hexagonal ReB2 [P63/mmc] | DFT-r2SCAN | formation energy: -0.46 eV per atom
Ga9Pt2Tm3 [No. 71], (100) surface plane | DFT-r2SCAN | work function: 4.16 eV
AlCo2Ge2 [No. 164] | DFT-r2SCAN | volume: 13.2 Å³ per atom
Mg15O19Zn4 [No. 173] | DFT-HSE06 | calculated band gap: 4.60 eV
L12 Al3Ti [No. 221] | DFT-r2SCAN | magnetic moment: 0.00 μB per atom
Sm(HCO2)3 [No. 160] | G0W0 from r2SCAN (remark: 4f levels left out) | calculated band gap by G0W0: 7.69 eV
Ca2LaO7V2 [No. 36] | DFT-r2SCAN | density: 4.98 g/cm³ | energy above competing phases: 9 meV/atom | cohesive energy: 6.28 eV/atom | states at Fermi level: 0.14 per eV per atom
Ga8Pd3Sm3 [No. 71], (001) surface plane | the study of adsorption in BEEF-vdW (on RPBE's structures) | spread of the adsorption energy of H over BEEF-vdW's ensemble: 0.07 eV
Co4HSb3SnTi4 [No. 8] | DFT-r2SCAN | density: 7.42 g/cm³ | cohesive energy: 4.42 eV/atom
KTi3Nb2N6 [P-3m1] | DFT-r2SCAN | magnetic moment: 0.00 μB per atom
Al2Au4Co2Si [No. 139] | DFT-r2SCAN | density: 12.82 g/cm³ | energy above competing phases: 56 meV/atom | cohesive energy: 4.18 eV/atom | states at Fermi level: 0.25 per eV per atom
Y12Hf11WN24 [P-3m1] | DFT-r2SCAN | shear modulus: 162 GPa | Young's modulus: 391 GPa
Cu2CdGe3S8 [P2], (110) surface, another cut | DFT-r2SCAN (remark: may be polar) | surface energy: 0.47 J/m²
LaNbO4 [No. 13] | DFT-HSE06 | calculated band gap: 4.94 eV; vs experiment: LaNbO4 (monoclinic fergusonite, C2/c): band gap 4.35 eV (powder, UV-vis diffuse reflectance)
Ni3O8V2 [No. 166] | r2SCAN+U | magnetic moment: 0.00 μB per atom
La2CuAlO6 [R-3] | DFT-r2SCAN | magnetic moment: 0.00 μB per atom